optB86b-vdW predicts that Pt2Si [I4/mmm] has a DOS near EF (about ±0.2 eV) of 0.251 states/eV per atom and a mean carrier speed at the Fermi energy of 10.58 10⁵ m/s.

PET-OMat-S (machine-learned potential) gives Mg3NiO4 [Pm-3m] (remark: not the ground state) a formation energy referenced to the Fm-3m phases of MgO and NiO of -8.721 meV atom⁻¹.

r2SCAN predicts that Sr2Ca2AsPBr2 [I4/mmm] (remark: doubtful: it includes the strain energy of another functional's geometry) has an E_form of -1.74 eV atom⁻¹.

PBEsol gives Al4PSbAs2 [Pm] a V/N of 23.7 Å^3/atom.

PBEsol gives tin on the manganese site in InMnO3 [P6_3/mmc] (12.5% Sn doping) (remark: not the ground state) an a-axis lattice constant of 3.399 Å, a length of lattice vector c of 11.81 Å, an average nearest-neighbor distance at the 5-coordinate dopant site of 2.013 Å and a relative change in mean atomic volume of 3.184 %.

PBE predicts that the (101) surface of RuNiSi4 [P4/mmm] (9.5 Å film) (remark: doubtful: it includes the strain energy of another functional's geometry) has a surface energy of 1.19 J/m2.

LDA gives a sheet of Mg2H2O3 [P-3m1] (2 layers) an ionisation energy of 3.92 eV.

rev-vdW-DF2 predicts that a 2D form of Ge2C3 [R3m] (1L nanosheet) has a ⟨dNN⟩ of 1.806 Å, a z_max − z_min of the atomic positions of 12.12 Å and an a-axis lattice constant of 2.910 Å.

HSE03 gives a 2D form of BiSbSTe2 [R3m] (1L nanosheet) (remark: doubtful) an electron affinity (EA) of 4.78 eV.

rev-vdW-DF2 gives a sheet of SnGeSb4Te8 [P2/m] (1 layer) a cleaving energy of 0.32 J/m2.

r2SCAN predicts that the (100) face of D023 ZrAl3 [I4/mmm] (thickness t = 8.0 Å) has a work function Φ of 4.31 eV. In experiments on ZrAl3 (phase not stated), the work function is 3.31 eV (1400 K, approximate).

HSE03 gives niobium on the titanium site in ordered Zr0.5Ti0.5O2 [Pmma] (25% Nb doping) a calculated widest DOS gap near the Fermi level EF of 3.190 eV and a calculated E_gap (HOMO-LUMO) of 0.000 eV. In experiments on undoped Zr0.5Ti0.5O2 (alloy, Pbcn), the band gap is 3.65 eV (diffuse reflectance at room temperature).

r2SCAN gives neutral interstitial hydrogen in Ca2Y2CAs2 [P-6m2] (28-atom simulation cell) (remark: doubtful: the average over energy may be far from the value at the Fermi level itself, and can even change the other way) a DOS near EF (about ±0.4 eV) of 0.154 states/eV per atom.

PBE gives the (010) surface of Ag3CuSn2 [Immm] (4.2 Å film) (remark: doubtful) a DOS near EF (about ±0.2 eV) of 0.312 states/eV per atom.

HSE06@PBE predicts that a neutral selenium-on-silicon antisite defect in orthorhombic SiSe2 [Ibam] (36-atom simulation cell) has a calculated widest DOS gap near the Fermi level EF of 1.949 eV and a calculated E_gap (HOMO-LUMO) of 1.949 eV. In experiments on undoped SiSe2 (phase not stated), the band gap is 2.4 eV.

PBE+D3(BJ) predicts that lead on the indium site in ordered In0.5Ga0.5Se [P-6m2] (25% Pb doping) has a calculated E_gap (HOMO-LUMO) of 0.000 eV.

revPBE predicts that the (10-10) face of WAl5 [P6_322] (thickness t = 12.8 Å) has a DOS near EF (about ±0.2 eV) of 0.341 states/eV per atom.

revPBE predicts that the (100) face of Cd3SSe2 [I-4m2] (thickness t = 4.3 Å) (remark: doubtful: it includes the strain energy of another functional's geometry) has a surface energy of 0.23 J/m2.

GFN1-xTB (tight binding) predicts that zinc-blende InP [F-43m] has a B0 of 68 GPa. As measured, it has a bulk modulus of 72 GPa (zincblende).

LDA gives the (11-20) surface of LiNbO3-type ZnSnO3 [R3c] (10.7 Å film) an ionisation energy of 7.09 eV.

LDA gives a neutral vacant zirconium site in ordered Zr0.5Ti0.5S2 [P-3m1] (referenced to the elemental phases, 24 atoms per supercell, biaxial ε∥ = +1% in (0001)) (remark: doubtful: it includes the strain energy of another functional's geometry) a formation enthalpy of 9.27 eV.

PBE gives Ca6SiCO2 [Fm-3m] an E_form of -1.06 eV atom⁻¹.

r2SCAN gives a neutral vacant titanium site in Hf2TiC3 [P-3m1] (supercell size: 24 atoms, reference: pure elements) a formation enthalpy of 9.55 eV.

HSE06 gives a neutral selenium-on-tungsten antisite defect (next to 6 Se) in ordered WS0.5Se1.5 [P3m1] (24-atom simulation cell) (remark: doubtful) a M_tot per cell of 0.500 μ_B and a maximum local spin moment of 0.123 μ_B.

LDA gives the (100) surface of NbAs2 [C2/m] (4.0 Å film) a work function Φ of 5.19 eV.

CHGNet 0.3.0 (machine-learned potential) gives the (10-11) face of CoAl [R-3m] (thickness t = 9.3 Å) a surface energy of 0.89 J/m2.

LDA predicts that LiAuSn2 [P-3m1] has a DOS near EF (about ±0.2 eV) of 0.349 states/eV per atom, a mean carrier speed at the Fermi energy of 10.06 10⁵ m/s, a Voigt–Reuss–Hill shear modulus of 18.13 GPa, a Hill-averaged Young's modulus of 47.84 GPa, an elastic stiffness c11 of 72.57 GPa and an elastic stiffness c12 of 52.04 GPa.

SevenNet-0+D3(BJ) (machine-learned potential) gives B20 CoSi [P2_13] an E_form of -0.76 eV atom⁻¹. In the lab, CoSi (P213) shows a formation enthalpy of -100.8 kJ/mol (298 K).

HSE03 gives a 2D form of MnBiSbTe4 [R3m] (2 ML) a net magnetization of 0.71 μ_B/atom.

PBEsol+SOC predicts that a sheet of Nb2W2S4Te3Se (remark: doubtful) has a work function Φ of 5.60 eV.

SCAN predicts that the (100) face of In3As2Sb [I-4m2] (thickness t = 8.8 Å) (remark: doubtful: it includes the strain energy of another functional's geometry) has a surface energy of 0.50 J/m2.

PBE gives bcc W a DOS near EF (about ±0.4 eV) of 0.482 states/eV per atom, a Drude plasma energy ħω_p averaged over directions of 7.434 eV and a directionally averaged resistivity–mean free path product of 8.547 10⁻¹⁶ Ω m². Experimentally, it has a plasma energy of 6.2 eV (295 K, Drude fit). Experimentally, W (Im-3m) has a product of resistivity and mean free path of 10.1 10⁻¹⁶ Ω m² (film, by Fuchs' model, Fuchs-Sondheimer fit of resistivity against thickness).